{"compound": "Hf2TeSeS8", "space_group": "P-1", "method": "r²SCAN+D3(BJ)", "volume [Å³/atom]": 23}
{"compound": "orthorhombic Ca2BaO3", "space_group": "Immm, No. 71", "method": "r2SCAN", "remark": "doubtful", "mean electron mass [m_e]": 0.53}
{"compound": "La5PdSn2", "space_group": "I4/mmm", "method": "vdW-DF-C09", "remark": "doubtful: it includes the strain energy of another functional's geometry", "energy of formation [eV/atom]": -0.5}
{"compound": "monoclinic CrCa2SbO6", "space_group": "C2/m, No. 12", "method": "r2SCAN", "mean electron mass [m_e]": 1.04}
{"compound": "monoclinic FeRbSe2", "space_group": "C2/c, No. 15", "system": "+0.8% (010) biaxial strain", "method": "HSE06", "longest distance from Fe to its first shell of neighbours [Å]": 2.389, "strain normal to the (010) plane [%]": -0.516}
{"compound": "rhombohedral V2BaAs2O11", "space_group": "R-3m, No. 166", "method": "MS0", "volume [Å³/atom]": 14}
{"compound": "tetragonal Ni5Cr", "space_group": "P4/mmm, No. 123", "method": "MACE-MPA-0 (machine-learned potential)", "elastic constant C44 [GPa]": 130.3, "Poisson's ratio (Hill average)": 0.305, "longitudinal speed of sound in a polycrystal [km/s]": 6.232, "transverse speed of sound in a polycrystal [km/s]": 3.299, "elastic Debye temperature [K]": 494.2}
{"compound": "orthorhombic MoVSi2", "space_group": "Pmm2, No. 25", "method": "r²SCAN+rVV10", "remark": "without LO-TO splitting", "top optical phonon [cm-1]": 450}
{"compound": "ScTi3", "space_group": "Cmcm", "method": "HSE06", "calculated band gap [eV]": 0.0}
{"compound": "hexagonal Zn5Au", "space_group": "P-62m, No. 189", "system": "-1% (0001) biaxial strain", "method": "PBEsol", "lowest optical phonon at the zone centre (negative if imaginary) [cm⁻¹]": 82.45}
{"compound": "monoclinic CdAg2GeSe3Te", "space_group": "Cm, No. 8", "system": "+1.6% equibiaxial strain in (010), other strain components zero", "method": "vdW-DF2", "lowest optical phonon at the zone centre (negative if imaginary) [cm⁻¹]": 24.52}
{"compound": "rhombohedral AuBa2O2Cl", "space_group": "R-3m, No. 166", "system": "-1% (11-20) biaxial strain", "method": "DSH+SOC", "calculated band gap [eV]": 4.9}
{"compound": "hexagonal Al3ZnZr2", "space_group": "P63/mmc, No. 194", "method": "LDA", "energy of formation [eV/atom]": -0.5}
{"compound": "rhombohedral ScBiF6", "space_group": "R-3, No. 148", "method": "r2SCAN", "remark": "doubtful", "mean electron mass [m_e]": 1.09}
{"compound": "trigonal La2H2ClI3", "space_group": "P3m1, No. 156", "method": "PET-OMat-S+D3(BJ) (machine-learned potential)", "bulk modulus [GPa]": 26}
{"compound": "orthorhombic W6TaTi", "space_group": "Amm2, No. 38", "method": "SG4", "volume [Å³/atom]": 16}
{"compound": "orthorhombic Bi3Al5Se3", "space_group": "Pmm2, No. 25", "method": "PET-MAD-S 1.6 (machine-learned potential)", "shear modulus (Hill average) [GPa]": 18.96, "Young's modulus (Hill average) [GPa]": 47.67, "Poisson's ratio (Hill average)": 0.257, "longitudinal speed of sound in a polycrystal [km/s]": 3.405, "transverse speed of sound in a polycrystal [km/s]": 1.948, "elastic Debye temperature [K]": 207.0}
{"compound": "hexagonal ZnZr5", "space_group": "P-62m, No. 189", "system": "+2.25% [1-100]/[11-20] shear strain", "method": "r²SCAN+rVV10", "density of states within about 0.2 eV of the Fermi level [states/eV per atom]": 0.849}
{"compound": "tetragonal CdZr2Mg2", "space_group": "I4/mmm, No. 139", "method": "rMS-RPBEl", "energy of formation [eV/atom]": 0.0}
{"compound": "CdNbNi2", "space_group": "P4/mmm", "method": "vdW-DF-C09", "remark": "doubtful", "mean Fermi velocity [10⁵ m/s]": 3.747}
{"compound": "orthorhombic SbAsOS2", "space_group": "Cmc21, No. 36", "method": "rVV10", "energy of formation [eV/atom]": -0.6}
{"compound": "trigonal Al2GaN3", "space_group": "P3m1, No. 156", "system": "uniaxial strain ∥ [0001]: -3%, transverse dimensions constant", "observed": "Al2GaN3 (alloy, P63mc): band gap = 4.87 eV (film, optical transmittance and reflectance)", "method": "r²SCAN0", "calculated band gap [eV]": 5.5}
{"compound": "trigonal ordered Cd0.625Hg0.125Zn0.25Se", "space_group": "P3m1, No. 156", "method": "PBEsol", "shear modulus (Hill average) [GPa]": 16.42, "Young's modulus (Hill average) [GPa]": 44.71, "elastic constant C11 [GPa]": 74.48, "elastic constant C12 [GPa]": 43.57, "elastic constant C13 [GPa]": 38.66}
{"compound": "tetragonal ordered Si2.5Ge0.5C2", "space_group": "I-4, No. 82", "method": "r2SCAN", "remark": "doubtful", "hole mass (harmonic mean over directions) [m_e]": 0.617}